Simulation summary

cubic perovskite KCaF3 by PET-OMat-S (machine-learned potential) -> volume 18.0 Å³ per atom
SrGaSnH [P3m1], +1.6% biaxial strain in the (0001) plane by r²SCAN -> wavenumber of the lowest-lying optical phonon at the Brillouin zone centre (negative if imaginary) 99.07 cm⁻¹
Al2BP3 [I-4m2] by HSE06@PBE -> computed min. direct gap 1.809 eV
orthorhombic VZrTi2N2 [#38] by PBEsol+SOC -> computed band-gap energy 0.00 eV
tetragonal WCo2Al [#123] by r²SCAN -> bulk modulus B0 250 GPa
rhombohedral Mg2Ni3N [#166] by PBEsol (remark: without LO-TO splitting) -> highest Γ-point phonon frequency 427 cm⁻¹
CdSnSeTe [P3m1] by PET-OMAD-S (machine-learned potential) -> shear modulus (VRH average) 6.66 GPa, VRH Young's modulus 18.71 GPa, elastic constant C11 53.16 GPa, elastic constant C12 49.94 GPa, elastic constant C13 14.84 GPa, elastic constant C33 43.77 GPa
wurtzite CdSe [#186], at 2 GPa by Stillinger-Weber (force field) -> volume 26.7 Å³ per atom; vs lab value: CdSe (P63mc) at ambient pressure: volume 28.05 Å³/atom (diffraction)